We ran PBEsol on Al1 As3 Ga1 Sb1 (No. 20) and found that its ΔHf is 0.0 eV/atom.
When ordered AlP0.5Sb0.5 (No. 26) (biaxial ε∥ = -1%, (001) plane) is calculated with r2SCAN, the a-axis length is 4.060 angstrom, the b-axis length is 7.044 angstrom, the lattice parameter c is 6.784 angstrom, the calculated density is 3.538 g cm⁻³, the average nearest-neighbor distance is 2.438 angstrom and the minimum first-shell distance around Al is 2.367 angstrom.
We ran HSE06 on FeGaO3 (P63/mmc) (remark: not the ground state) and found that its calculated bandgap is 3.2 eV. In experiments on FeGaO3 (Pna21), the band gap is 2.3 eV (approximate value).
We ran rSCAN on Ag1 Rb1 Te1 (No. 187) and found that its atomic volume is 35 A^3/atom.
We ran HISS on ZnCd2Al2Te6 (P1) and found that its calculated bandgap is 2.6 eV.
When HfZrRh2P2 (R3m) is calculated with GW (G₀W₀@r²SCAN), the calculated bandgap is 1.7 eV.
We ran PBEsol on Sc3Hf2AlRh6 (Immm) (-3.6% biaxial strain in the (010) plane) and found that its lowest optical-branch frequency at the BZ center (negative for an imaginary mode) is 91.83 cm-1.
We ran PET-MAD-S 1.6 (machine-learned potential) on wurtzite GaP (P63mc) and found that its atomic volume is 20 A^3/atom. Measurements on GaP (F-43m) find a volume of 20.24 Å³/atom (diffraction).
We ran PBEsol on Ti3Ta2NbMn3Ru3 (Cmm2) and found that its density of states within about 0.4 eV of the Fermi energy is 0.349 states/eV per atom.
We ran PBEsol on H6 La1 Os1 (No. 166) and found that its C13 is 37.49 GPa, its C33 is 70.24 GPa, its C44 is 9.17 GPa, its Hill-averaged Poisson ratio is 0.387, its longitudinal wave velocity of the polycrystalline aggregate is 3.244 km/s and its polycrystalline transverse sound velocity is 1.393 km/s.
When Cd6ZnTe7 (R3m) is calculated with PBEsol, the ΔHf is -0.4 eV/atom.
When NbMoS2Se2 (P-6m2) is calculated with HSE06 (remark: doubtful: it includes the strain energy of another functional's geometry), the ΔHf is -1.0 eV/atom.
We ran HSE06 on Al2 In2 N7 Sc3 (No. 166) (biaxial ε∥ = +1%, (0001) plane) and found that its calculated bandgap is 1.8 eV.
When β-HfMo2O8 (No. 15) (uniaxial [100] strain of +1.5%) is calculated with r2SCAN, the atomic volume is 13 A^3/atom.
When K2Na2SSe (P4mm) is calculated with MS2, the strong-absorption edge at α = 10 × 10⁴ cm⁻¹ is 3.965 eV, the optical reflectivity at a wavelength of 589 nm is 11.32 %, the index of refraction at 589 nm is 2.014, the extinction coefficient κ (λ = 589 nm) is 0.000, the index of refraction at 193 nm is 1.641 and the extinction coefficient κ (λ = 193 nm) is 1.354.
We ran HSE06 on Cd3 Se3 Te1 Zn1 (No. 6) (biaxial ε∥ = -2.4%, (010) plane) (remark: without LO-TO splitting) and found that its maximum zone-center phonon frequency (no LO-TO splitting) is 218 cm-1.
We ran r2SCAN on MgIn2Se4 (P-42m) (remark: without LO-TO splitting) and found that its maximum zone-center phonon frequency (no LO-TO splitting) is 289 cm-1.
We ran mTASK on In2Te3 (P21/m) (on the lattice of Sc2Te3) and found that its calculated minimum direct band gap is 0.689 eV. In the lab, unstrained In2Te3 (F-43m) shows a smallest direct gap of 1.14 eV (298 K).
When Se2 Zr1 (No. 166) is calculated with HSE06+D3(BJ), the calculated bandgap is 0.6 eV. Measurements on Se2 Zr1 (1T, P-3m1) find a band gap of 1.1 eV.
When half-Heusler TiPtGe (F-43m) (-3% biaxial strain in the (110) plane) is calculated with PBEsol, the calculated bandgap is 0.7 eV.
When Cl6 Si1 Tl2 (No. 225) is calculated with WC, the direction-averaged hole mass mh (harmonic mean) is 0.789 m_e, the Voigt–Reuss–Hill shear modulus is 10.72 GPa, the E_Hill is 27.47 GPa, the C11 is 30.62 GPa and the C12 is 16.15 GPa.
When La2SeO5 (Aem2) is calculated with PBEsol, the lowest optical-branch frequency at the BZ center (negative for an imaginary mode) is -57.50 cm-1, the ⟨ε∞⟩ is 4.077 and the mean long-wavelength refractive index is 2.019.
When ScNiCuZn (F-43m) is calculated with PET-OMat-S (machine-learned potential), the lowest optical-branch frequency at the BZ center (negative for an imaginary mode) is 106.5 cm-1.
When C3 F1 Li1 O9 Y2 (No. 187) is calculated with PBEsol, the C33 is 211.1 GPa, the C44 is 24.23 GPa, the ω_max(Γ) of the simulation cell is 1513 cm-1, the Hill-averaged Poisson ratio is 0.325, the longitudinal wave velocity of the polycrystalline aggregate is 6.749 km/s and the polycrystalline transverse sound velocity is 3.433 km/s.
When Lu1 Na1 Te2 (No. 164) is calculated with BEEF-vdW, the direction-averaged hole mass mh (harmonic mean) is 0.307 m_e, the Voigt–Reuss–Hill shear modulus is 19.27 GPa, the E_Hill is 47.83 GPa, the C11 is 63.76 GPa and the C12 is 21.49 GPa.
When BaCa3Te4 (P4/mmm) is calculated with LDA, the direction-averaged hole mass mh (harmonic mean) is 0.300 m_e, the Voigt–Reuss–Hill shear modulus is 23.75 GPa, the E_Hill is 59.72 GPa, the C11 is 70.16 GPa and the C12 is 39.42 GPa.
We ran mBEEF on Ba2MgAu (Amm2) and found that its density of states within about 0.2 eV of the Fermi energy is 0.748 states/eV per atom and its Fermi velocity averaged over the Fermi surface is 3.519 10⁵ m/s.
We ran r2SCAN on Co3 Hf2 Ir1 (No. 166) and found that its density of states within about 0.2 eV of the Fermi energy is 0.668 states/eV per atom, its spin polarization P close to the Fermi level is -40.47 % and its largest atomic spin magnetic moment is 1.635 μB.
We ran r2SCAN on Ge2 Te5 (No. 12) and found that its ΔHf is 0.0 eV/atom.
When K1 La1 S1 Te1 (No. 160) is calculated with PET-MAD-S 1.6 (machine-learned potential) (remark: without LO-TO splitting), the maximum zone-center phonon frequency (no LO-TO splitting) is 204 cm-1.
When In1 Sb1 (No. 63) ((010) in-plane biaxial strain of +3.6%, no out-of-plane cell relaxation) is calculated with AM05, the density of states within about 0.4 eV of the Fermi energy is 0.460 states/eV per atom.
When Ag2 Li1 Mg4 (No. 166) (in the unit cell of Mg4PdAg2) is calculated with HSE06, the calculated bandgap is 0.0 eV.